## Ge1 Li4 S6 Si1 (Cm), Zn substituting for Li (site 2 of 2), 1 in every 12 substituted
SevenNet-0 (machine-learned potential) results
substitution energy E$_{sub}$: 0.84 eV

## galena (PbS) (Fm-3m), (001) surface, 12.0 Å film
DFT-PBE results
ionization potential (IP): 4.49 eV
measured: PbS (Fm-3m): ionisation energy = 5 eV (photoemission threshold)

## Ge1 Nb1 Si3 Ti1 (C2)
DFT-PBEsol results
formation energy from the elements: -0.60 eV/atom

## monoclinic ZrO2 (P21/c), (001) surface, 8.0 Å film
DFT-PBE results
ionization potential (IP): 7.11 eV

## ordered PbS$_{0.8}$Te$_{0.2}$ (C2/m), (100) surface, 12.4 Å thin film
DFT (LDA) results
ionization potential (IP): 4.85 eV

## corundum-type Lu$_{2}$S$_{3}$, (0001) surface, 9.0 Å thin film
HSE06@PBE results
E$_{vac}$ − E$_{CBM}$: 4.28 eV

## O2 Si1 (P1), Al substituting for Si (site 3 of 4), 1 in every 16 substituted
DFT-r2SCAN results
computed largest gap near E$_{F}$: 6.011 eV
computed E$_{gap}$ (HOMO-LUMO): 0.254 eV
measured: undoped O2 Si1 (amorphous): band gap = 8.8 eV (photoconductivity threshold taken as the gap)

## C2 Hf1 Nb1 (P-6m2), (11-20) surface, 8.0 Å thin film
DFT-PBEsol results
density of states N(E) averaged over approximately E$_{F}$ ± 0.2 eV: 0.532 states/eV per atom

## Al2 Si2 Sr1, slab cut parallel to the (11-20) plane, thickness ≈ 8 Å, indices referred to the ordered cell, Y substituted for the outermost Sr
DFT-r2SCAN results
remark: doubtful
density of states N(E) averaged over approximately E$_{F}$ ± 0.2 eV: 0.471 states/eV per atom

## antifluorite Mg2Ge (Fm-3m), (111) surface, 14.7 Å film
HSE06@PBE results
computed E$_{g}$^dir: 1.379 eV
measured: bulk Mg2Ge (antifluorite, Fm-3m): smallest direct gap = 1.64 eV (E0 transition at k = 0, tentative assignment, electroreflectance)

## Cl3 K1 Na2 (Immm)
PBE+D3 results
computed energy gap: 5.04 eV

## As1 Ga3 P2 (P3m1), (11-20) surface, 5.9 Å thin film
DFT-PBE results
surface energy: 0.70 J/m²

## Mg1 O1 (Fm-3m), neutral O-site vacancy, 32-atom cell, O-rich growth conditions
SevenNet-0 (machine-learned potential) results
remark: doubtful: it includes the strain energy of another functional's geometry
formation energy E$_{f}$: 7.33 eV

## ordered Hf$_{0.75}$Zr$_{0.25}$Se$_{2}$ (C2/m)
r²SCAN+D3(BJ) results
volume: 25.2 Å3/atom

## Ag2 Al1 Ga1 Se4 (I-4)
DFT (LDA) results
electron band mass: 0.07 mₑ

## Sb2WO6 (P-1), Cl substituting for O (site 12 of 12), 1 in 24
mBJ results
computed largest gap near E$_{F}$: 1.203 eV
computed E$_{gap}$ (HOMO-LUMO): 0.000 eV
measured: Sb2WO6 (P-1): band gap = 2.38 eV (nanostructure, UV-vis absorption edge of a suspension)

## P2 Sr2 Zn1 (C2/c), S substituting for P, 1 in every 12 substituted
revPBE results
computed largest gap near E$_{F}$: 0.932 eV
computed E$_{gap}$ (HOMO-LUMO): 0.000 eV

## rock-salt PbSe (Fm-3m)
r²SCAN+SOC results
ω$_{max}$(Γ) of the simulation cell: 76.02 cm-1

## Li3 Sb1 Te4 (P-43m), neutral Li-site vacancy, vs. pure elements, 32 atoms/cell
PET-OMat-S (machine-learned potential) results
formation energy E$_{f}$: 2.39 eV

## GaAl2As3 (P3m1), Mg substituting for Ga, 1 in 4
mBJ results
remark: doubtful: the moment doesn't fit the electron count, so bands are partly filled on this k-mesh
net magnetic moment of the simulation cell (spin only): 0.550 Bohr magnetons
maximum spin magnetic moment on a single atom: 0.081 Bohr magnetons

## Ir1 O4 Ru1 (P-42$_{1}$m), neutral O-site vacancy (next to 2 Ir and 1 Ru), 24-site supercell
DFT-r2SCAN results
density of states N(E) averaged over approximately E$_{F}$ ± 0.4 eV: 0.464 states/eV per atom

## ordered AlP$_{0.8}$As$_{0.2}$ (R3m)
LAK results
remark: doubtful: it includes the strain energy of another functional's geometry
formation energy from the elements: -0.72 eV/atom

## Ba1 Ca2 F8 Sr1 (P2/m)
WC results
remark: doubtful: it includes the strain energy of another functional's geometry
formation energy from the elements: -3.88 eV/atom

## Ba1 O4 Ru1 Sr1 (I4mm), (100) surface, 3.9 Å thin film
DFT-PBEsol results
work function: 2.64 eV

## Pb6 S1 Se3 Sn4 Te6 (C2)
DFT (LDA) results
volume: 29.2 Å3/atom

## Hf1 Rh3 (Pm-3m), (111) surface, 6.8 Å thin film
PET-OMat-S (machine-learned potential) results
surface energy: 1.99 J/m²

## Al5 Ga1 Sb6 (P3m1), neutral Sb interstitial, vs. pure elements, 36 atoms/cell
DFT-PBE results
formation energy E$_{f}$: 2.90 eV

## C1 Ge3 Pb2 Si2 (Fmm2)
DFT-PBEsol results
volumetric mass density: 6.494 g cm⁻³
average nearest-neighbor distance ⟨d$_{NN}$⟩: 2.205 Å
length of lattice vector a: 7.283 Å
cell parameter along the b axis: 8.129 Å
c: 12.10 Å
average distance from Ge to its 4 nearest neighbors: 2.596 Å

## ordered AlAs$_{0.5}$P$_{0.5}$ (P3m1), neutral Al-site vacancy (next to 1 As and 3 P), 32-site supercell
DFT (LDA) results
remark: doubtful
net magnetic moment of the simulation cell (spin only): 1.094 Bohr magnetons

## B1 Mg2 O6 V1 (R3), neutral B-site vacancy, 40-site supercell
DFT-PBEsol results
net magnetic moment of the simulation cell (spin only): 3 Bohr magnetons
maximum spin magnetic moment on a single atom: 0.551 Bohr magnetons

## ordered NiGe$_{0.5}$Si$_{0.5}$, slab cut parallel to the (100) plane, ca. 9 Å thick, outermost germanium exchanged for vanadium
DFT-PBEsol results
work function: 4.21 eV

## CoNiCu (I4mm), (110) surface, 7.0 Å film
DFT-PBEsol results
average nearest-neighbor distance ⟨d$_{NN}$⟩: 2.387 Å
vertical distance between the film's topmost and bottommost nuclei: 5.244 Å
minimum interatomic distance: 2.346 Å